We ran MS0 on Fe2Co3PdNi2 (Cmmm, No. 65) and found that its calculated band-gap energy is 0.00 eV.
We ran MS-PBEl on Ta2NbMo5 (I4/mmm) and found that its calculated band-gap energy is 0.00 eV.
When orthorhombic strontium molybdate(IV) (uniaxial [001] strain of -0.75%) is calculated with DFT (r2SCAN), the calculated band-gap energy is 0.00 eV.
We ran HSE06+D3 on WMo2S2Se4 (Cm, No. 8) (-2.4% (001) biaxial strain) and found that its calculated band-gap energy is 1.49 eV.
When Sr2PtAuGa12 (I4/mmm, No. 139) is calculated with HISS, the calculated band-gap energy is 0.00 eV.
When Ti2Co (I4/mmm, No. 139) (uniaxially strained by +2.4% along [110], zero transverse strain) is calculated with hybrid DFT (HSE06), the calculated band-gap energy is 0.00 eV. Measurements on unstrained Ti2Co (Fd-3m) find a band gap of 0 eV (a metal, no gap).
We ran hybrid DFT (HSE06) on Ag3CuSe2 (R32, No. 155) and found that its calculated band-gap energy is 0.54 eV.
We ran mBEEF on TiWCo2Si4 (P2/m, No. 10) and found that its calculated band-gap energy is 0.00 eV.
When TiCoPtAl (I-4m2, No. 119) is calculated with rev-vdW-DF2, the calculated band-gap energy is 0.00 eV.
When MgPbZn2Se4 (I-42m) (on the lattice of MgCdZn2Se4) is calculated with hybrid DFT (HSE06), the calculated band-gap energy is 1.68 eV.
When 8H-ZnS (P63mc) (started as P63mc) is calculated with GW (G₀W₀@HSE06), the calculated band-gap energy is 3.76 eV. As measured, it has a band gap of 3.83 eV (8H).
When Zr2CrMnCo2 (Cmcm, No. 63) (-1.5% (100) biaxial strain) is calculated with DFT (PBEsol) (remark: doubtful), the calculated band-gap energy is 0.00 eV.